Computed values

PtTi3C2 in P63/mmc was studied in rev-vdW-DF2, where its density of states within about 0.4 eV of the Fermi energy equals 0.565 states/eV per atom.
Substitutional cadmium on the indium site (4-fold site) in a sheet of In2ZnS4 (on 1 of 8 sublattice sites) was studied in GGA-PBEsol (remark: doubtful: the moment doesn't fit the electron count, so bands are partly filled on this k-mesh), where its M_tot per cell equals 0.556 Bohr magnetons and its highest spin moment of any atom equals 0.085 Bohr magnetons.
Within GGA-PBEsol, the (0 1 0) surface plane of Ag3Au2 in Immm (d_slab = 6.1 Å) is found to have a calculated electronic band gap of 0.00 eV.
Within r²SCAN, AuCu5Sn5Bi in P1 is found to have a lattice parameter along the a axis of 4.212 Å, a b-axis length of 5.137 Å and a cell parameter along the c axis of 11.19 Å.
Ir4Zr3HfCa2 in C222 was studied in WC (remark: doubtful: it includes the strain energy of another functional's geometry), where its formation energy from the elements equals -0.68 eV atom⁻¹.
NbCrCa2O6 in P21/c was studied in HSE (remark: not the ground state), where its lattice parameter along the a axis equals 5.396 Å, its b-axis length equals 5.502 Å and its cell parameter along the c axis equals 9.378 Å. As measured, NbCrCa2O6 (P21/c) has a = 5.42, b = 5.491 Å (powder, Rietveld refinement, on the paper's own axes).
The (10-10) surface plane of Ga6Au3Sr2 in P-62m (d_slab = 6.8 Å) was studied in r2SCAN+rVV10 (remark: doubtful: it includes the strain energy of another functional's geometry), where its γ_surf equals 1.05 J/m2.
MgGa2Te4 in I-4 was studied in TM, where its calculated max. energy gap near EF equals 1.662 eV and its calculated gap between the highest occupied and lowest unoccupied levels equals 1.662 eV.
Sr3GeO in Imma was studied in r²SCAN, where its lattice parameter along the a axis equals 7.119 Å, its b-axis length equals 10.09 Å and its cell parameter along the c axis equals 7.157 Å.
Sn substituting for Pd (11-fold site) in Pd2Ge in P31m (1 in 18) was studied in SevenNet-0 (machine-learned potential) (remark: doubtful: it relaxed to a cell whose proportions differ from the given one's by over 8%), where its substitution energy equals 0.74 eV.
Within r²SCAN, a neutral niobium-on-tantalum antisite defect (8-fold site) in ordered Ta1.5Nb0.5Mo in P4/mmm (supercell of 24 atoms) is found to have a mean outward relaxation of the nearest neighbours around the defect of -0.002 Å and a maximum host-atom displacement Δr_max of 0.012 Å.
Within HSE, the (0 1 0) surface plane of PbLi2O3 in C2/c (d_slab = 13.9 Å) is found to have a calculated minimum vertical band gap of 2.638 eV.
Substitutional platinum on the gold site (site 1 of 4) in Sn6InCuAu4 in R3 (on 1 of 8 sublattice sites) was studied in HSE, where its substitution energy equals -1.20 eV.
Within SevenNet-0 (machine-learned potential), a neutral Hf vacancy in Hf6C in P-31m (28-atom cell, C-rich) is found to have an energy of formation of 2.29 eV.
Within HSE12, the (0001) surface plane of hcp Sn (d_slab = 5.3 Å) is found to have a calculated electronic band gap of 0.00 eV. Experimentally, bulk Sn (α) has a band gap of 0.0 eV (0 K, direct).
The (0 1 0) surface plane of IrP2 in P21/c (d_slab = 11.6 Å) was studied in rev-vdW-DF2, where its ionisation energy equals 5.36 eV.
Within HSE, ZrHf2C2N in P-3m1 (remark: doubtful: it includes the strain energy of another functional's geometry) is found to have a formation energy from the elements of -1.36 eV atom⁻¹.
Substitutional gold on the iridium site (site 1 of 2) in Al16Ir7Ti6 in Fm-3m (on 1 of 7 sublattice sites) was studied in HSE, where its substitution energy equals 0.95 eV.
Within GGA-PBEsol, a neutral rubidium-on-francium antisite defect in BiRbFr2F6 in Fm-3m (vs. pure elements, 40 atoms/cell) (remark: doubtful: the cell's symmetry or starting geometry may have kept it from a lower structure) is found to have an energy of formation of 0.15 eV.
A neutral Nb vacancy (site 1 of 6) in Nb6WC2N5 in P1 (28-atom cell) was studied in BEEF-vdW (remark: doubtful: the average over energy may be far from the value at the Fermi level itself, and can even change the other way), where its density of states within about 0.4 eV of the Fermi energy equals 0.318 states/eV per atom.
Within r²SCAN, the (1 0 0) surface plane of Sc4SbTe3 in I4/mmm (d_slab = 11.6 Å) is found to have a calculated electronic band gap of 0.00 eV.
The (0 0 1) surface plane of FeSr2O3 in Immm (d_slab = 12.4 Å) was studied in GGA-PBEsol, where its magnetic moment per atom equals 0.44 Bohr magnetons per atom.
Within SOGGA, the (010) surface of LaCrSe3 in Pnma (3.9 Å film) is found to have a magnetic moment per atom of 0.60 Bohr magnetons per atom.
Within LDA, an ultrathin sheet of GeSeTe in P21/m (2L) is found to have a workfunction of 4.80 eV.
Within r2SCAN+rVV10, an ultrathin sheet of PtSn2ZrSe8 in C2 (1 ML) is found to have an energy of cleavage of 0.30 J/m2.
Within HSE06+D3(BJ), substitutional cadmium on the indium site (site 3 of 3) in ordered In0.75Ga0.25Se in P-1 (on 1 of 12 sublattice sites) (remark: doubtful: it includes the strain energy of another functional's geometry) is found to have a substitution energy of 1.01 eV.
Within LDA, an ultrathin sheet of Pt3TeSe5 in R3 (1 ML) (remark: doubtful) is found to have an electron affinity of 4.41 eV.
Within r²SCAN, a neutral indium vacancy defect in InY3O in P63/mmc (vs. pure elements, 30 atoms/cell) is found to have an energy of formation of 4.42 eV.
Hf substituting for Ti in Ti3Ir2Sn3 in P-62m (1 in 9) was studied in r2SCAN+SOC, where its density of states within about 0.4 eV of the Fermi energy equals 0.675 states/eV per atom.
Within HSE, the (11-20) surface plane of NiCoFe2 in R3m (d_slab = 6.2 Å) (remark: doubtful: it includes the strain energy of another functional's geometry) is found to have a γ_surf of 1.70 J/m2.
Within r²SCAN, substitutional lead on the indium site (site 7 of 7) in In7AsSb6 in Cm (on 1 of 21 sublattice sites) is found to have a density of states within about 0.4 eV of the Fermi energy of 0.088 states/eV per atom.
An ultrathin sheet of Hf2SiAsTe2 in P-4m2 (2L) was studied in r²SCAN, where its workfunction equals 4.50 eV.